Computed values

When Ge2Bi2S5 in Cm is calculated with DFT-r2SCAN, the cell volume per atom is 25.4 Å3/atom.

We ran MACE-MPA-0 (machine-learned potential) on In₂GaAlO₆ in P6̄m2 ((0001) in-plane biaxial strain of +2.4%) and found that its cell volume per atom is 11.9 Å3/atom.

When Ta₂Ru₂RhCo₃ in C2/m is calculated with MACE-MPA-0 (machine-learned potential), the cell volume per atom is 13.6 Å3/atom.

When hexagonal close-packed zirconium (-1% uniaxial strain parallel to [112̄0]) is calculated with DFT-PBEsol, the cell volume per atom is 22.4 Å3/atom. When unstrained Zr (P63/mmc) is measured, the volume is 23.28 Å³/atom (diffraction).

When InGa₂P₃ in I4̄m2 (-3.6% uniaxial strain parallel to [100]) is calculated with DFT-PBEsol, the cell volume per atom is 21.4 Å3/atom.

We ran PBE+D3(BJ) on MgCd₃S₄ in Amm2 and found that its cell volume per atom is 24.3 Å3/atom.

We ran MACE-MPA-0 (machine-learned potential) on PbSiGe2 in P3m1 (-1.6% uniaxial strain along [1-100]) and found that its cell volume per atom is 26.4 Å3/atom.

We ran TPSS on SrAl₂Si₂ in P3̄m1 (1 GPa) and found that its cell volume per atom is 22.2 Å3/atom.

When alpha-lithium aluminium oxide in R3̄m ((0001) in-plane biaxial strain of +1.2%) is calculated with DFT-PBEsol, the cell volume per atom is 8.2 Å3/atom. When unstrained LiAlO2 (P41212) is measured, the volume is 10.43 Å³/atom (345 K, diffraction).

When Ce₂CoZrO₆ in Fm3̄m is calculated with MACE-MPA-0 (machine-learned potential), the cell volume per atom is 13.1 Å3/atom.

We ran SevenNet-0+D3(BJ) (machine-learned potential) on Cd₅ZnS₅Se in P3m1 (0.5 GPa) and found that its cell volume per atom is 24.6 Å3/atom.

We ran MACE-MPA-0 (machine-learned potential) on Hf2Ti2NbN5 in Imm2 and found that its cell volume per atom is 10.8 Å3/atom.